{"formula": "BiSbTe₃", "sg": "#9", "xc": "PBEsol", "volume [Å³/atom]": 32.2}
{"formula": "Re₃MoO₁₂", "sg": "#107", "case": "at 6 GPa", "xc": "vdW-DF-cx", "volume [Å³/atom]": 13.1}
{"formula": "TbMn₂FeAl₉", "sg": "#12", "xc": "PBE", "volume [Å³/atom]": 15.1}
{"formula": "B2 CoAl", "sg": "#221", "case": "at 9 GPa", "xc": "MEAM (force field)", "volume [Å³/atom]": 11.1}
{"formula": "tetragonal YC₂", "xc": "PBE", "volume [Å³/atom]": 14.0, "observed": "volume 13.95 Å³/atom (diffraction)"}
{"formula": "SbBN₂", "sg": "#187", "xc": "rVV10", "volume [Å³/atom]": 12.6}
{"formula": "In₂GaAlN₄", "sg": "#115", "xc": "PBEsol", "volume [Å³/atom]": 13.0}
{"formula": "NbMo₅IrPt", "sg": "#25", "xc": "vdW-DF-cx", "volume [Å³/atom]": 15.6}
{"formula": "HfZrTi₂Se₈", "sg": "#6", "xc": "MACE-MPA-0 (machine-learned potential)", "volume [Å³/atom]": 22.4}
{"formula": "MgAg2", "sg": "Cmcm", "xc": "EAM (force field)", "volume [Å³/atom]": 18.7}
{"formula": "Fe₇Co₆Ni", "sg": "#10", "case": "+0.5% biaxial strain in the (001) plane", "xc": "PBE", "volume [Å³/atom]": 11.6}
{"formula": "SiGeO4", "sg": "I41md", "case": "-1% uniaxial strain along [001]", "xc": "PET-MAD-S 1.6 (machine-learned potential)", "volume [Å³/atom]": 8.5}
{"formula": "ZrI₄", "sg": "#13", "xc": "SevenNet-l3i5+D3(BJ) (machine-learned potential)", "volume [Å³/atom]": 38.9}
{"formula": "K₂NaAlF₆", "sg": "#225", "case": "+1% biaxial strain in the (110) plane", "xc": "PBEsol", "volume [Å³/atom]": 13.6, "observed": "unstrained K2NaAlF6 (Fm-3m): volume 13.36 Å³/atom (diffraction)"}
{"formula": "Ti₄C₃N", "sg": "#221", "case": "+3% uniaxial strain along [001]", "xc": "LDA", "volume [Å³/atom]": 9.7}
{"formula": "HfNi₂Si₂", "sg": "#139", "xc": "PBE", "volume [Å³/atom]": 13.6}
{"formula": "GeSiCSn", "sg": "R3m", "case": "-2.4% biaxial strain in the (10-10) plane", "xc": "PBE", "volume [Å³/atom]": 18.5}
{"formula": "Cu₂InAlO₄", "sg": "#164", "xc": "MACE-MPA-0 (machine-learned potential)", "volume [Å³/atom]": 12.3}
{"formula": "PdNiGe₂", "sg": "#31", "xc": "PBEsol", "volume [Å³/atom]": 14.6}
{"formula": "ordered WS₀.₇₅Te₁.₂₅", "sg": "#156", "xc": "rVV10", "volume [Å³/atom]": 23.2}
{"formula": "HfWO₅", "sg": "#51", "case": "at 5 GPa", "xc": "PET-MAD-S 1.6 (machine-learned potential)", "volume [Å³/atom]": 12.3}
{"formula": "ordered Ga₀.₅Al₁.₅O₃", "sg": "#155", "xc": "MACE-MPA-0+D3(BJ) (machine-learned potential)", "volume [Å³/atom]": 8.9}
{"formula": "ordered Cd₀.₅Zn₀.₅Te", "sg": "#156", "case": "+1% biaxial strain in the (0001) plane", "xc": "PET-MAD-S 1.6 (machine-learned potential)", "volume [Å³/atom]": 32.2}
{"formula": "ordered Mg₀.₇₅Zn₀.₂₅O", "sg": "#221", "case": "+0.8% biaxial strain in the (001) plane", "xc": "PET-MAD-S 1.6 (machine-learned potential)", "volume [Å³/atom]": 9.5}